BaCuP₂ (Cmcm)
functional: r2SCAN
absorption of a small sphere in water (400 to 700 nm): 20 μm²/μm³
absorption of a small sphere in water (700 to 1350 nm): 6.4 μm²/μm³

(C4H6O6)(C4H4N2) (P1)
functional: r2SCAN + SOC
valence spin splitting: 0.00 meV
conduction spin splitting: 0.00 meV

ordered ZrSb₀.₅As₀.₂₅P₀.₂₅ (P-3m1)
functional: r2SCAN
interband ε2 (3 eV): 15
interband ε2 (5 eV): 9.4

RaCaI₄ (P2/c)
functional: r2SCAN+rVV10
electrons per atom (filled shells, I 5p): 5.7
band centre from the valence band top (filled shells, I 5p): -1.27 eV

ScMnSi (P-62m)
functional: r2SCAN
largest spin moment within a sphere: 3.39 μB

MgMn₄Ta₄Nb₄O₂₄ (P1)
functional: r2SCAN+U
elastic constant (C11): 269 GPa
elastic constant (C12): 99.5 GPa
elastic constant (C13): 107 GPa
elastic constant (C22): 211 GPa
elastic constant (C23): 95.0 GPa
elastic constant (C33): 204 GPa

NaLi3Zr2S6 (C2/m)
functional: r2SCAN
mean Bader charge (Na): 0.85 e
mean Bader charge (Li): 0.91 e
mean Bader charge (Zr): 2.19 e
mean Bader charge (S): -1.33 e

perovskite MnSnO₃ (Pnma)
functional: r2SCAN+U shifted to the HSE06 gap
refractive index at 589 nm (along a): 2.06
refractive index at 589 nm (along b): 2.06
refractive index at 589 nm (along c): 2.07

NaCr(CO₃)₂ (R-3)
functional: HSE06
calculated band gap: 4.80 eV

Rb₃ScCr₂Se₆ (C2/m)
functional: r2SCAN+rVV10
electrons per atom (filled shells, Rb 4p): 6.0
band centre from the valence band top (filled shells, Rb 4p): -11.41 eV
electrons per atom (filled shells, Sc 3d): 1.6
electrons per atom (filled shells, Cr 3d): 4.7
band centre from the valence band top (filled shells, Cr 3d): -1.94 eV
electrons per atom (filled shells, Se 4p): 4.9

LuMnGe₂ (Cmmm)
functional: r2SCAN
states at the Fermi level: 0.34 per eV per atom

KAuZrTe₃ (P2₁/m)
functional: r2SCAN+rVV10
formation energy: -0.92 eV per atom

Mg₃Ta₂O₈ (Cmce)
functional: r2SCAN
mean Bader basin volume (Mg): 4.6 Å³
mean Bader basin volume (Ta): 11.3 Å³
mean Bader basin volume (O): 14.9 Å³

Ca₃Zn₂In (P4/mmm)
functional: r2SCAN
unscreened plasma energy of free electrons: 5.85 eV
least unscreened plasma energy over polarisations: 5.22 eV
lowest plasmon: 11.52 eV
plasmonic quality −ε1/ε2 at 633 nm: 0.39
sunlight absorbed by an opaque piece: 32 %
daylight through a 10 nm film: 35 %

Nb₂Co₂Al (P4/mbm)
functional: r2SCAN
unscreened plasma energy of free electrons: 2.78 eV
least unscreened plasma energy over polarisations: 2.60 eV
lowest plasmon: 18.15 eV
sunlight absorbed by an opaque piece: 40 %
daylight through a 10 nm film: 13 %
width of hyperbolic range: 0.00 eV

CaCuF₄ (Cmc2₁)
functional: r2SCAN+U
volume: 12.8 Å³ per atom
lab value: CaCuF4 (I4/mcm): volume 12.43 Å³/atom (diffraction)

NaPr₂OsO₆ (P2₁/c)
functional: HSE06
remark: 4f levels left out
calculated least direct gap: 2.74 eV

Sc2MgRh2 (P4/mbm)
functional: r2SCAN
reflectance (450 nm): 48 %
reflectance (550 nm): 50 %
reflectance (633 nm): 50 %
reflectance (650 nm): 49 %

Sc₂Au₄Zn₅ (Fmmm)
functional: r2SCAN
elastic constant (C44): 15.8 GPa
elastic constant (C55): 43.0 GPa
elastic constant (C66): 49.4 GPa

Cs₂S₂O₈ (P2₁/c)
functional: r2SCAN + SOC
valence spin splitting: 0.00 meV
valence spin splitting coefficient α: 0.00 eV Å
conduction spin splitting: 0.00 meV
conduction spin splitting coefficient α: 0.00 eV Å

RbCa₂GaO₄ (Cmcm)
functional: r2SCAN
energy above hull: 53 meV/atom
cohesive energy: 4.95 eV/atom
density: 4.10 g/cm³

La3Ru2Ga9 (Immm)
functional: r2SCAN
formation energy: -0.61 eV per atom

tetragonal Mo₂NiB₂
functional: r2SCAN
electrons per atom (filled shells, Mo 4d): 5.2
band centre from the Fermi level (filled shells, Mo 4d): -3.61 eV
electrons per atom (filled shells, Ni 3d): 8.7
band centre from the Fermi level (filled shells, Ni 3d): -2.65 eV
electrons per atom (filled shells, B 2p): 2.5
band centre from the Fermi level (filled shells, B 2p): -4.88 eV

LiMnO(AsO₄) (P-1)
functional: HSE06
calculated least direct gap: 2.84 eV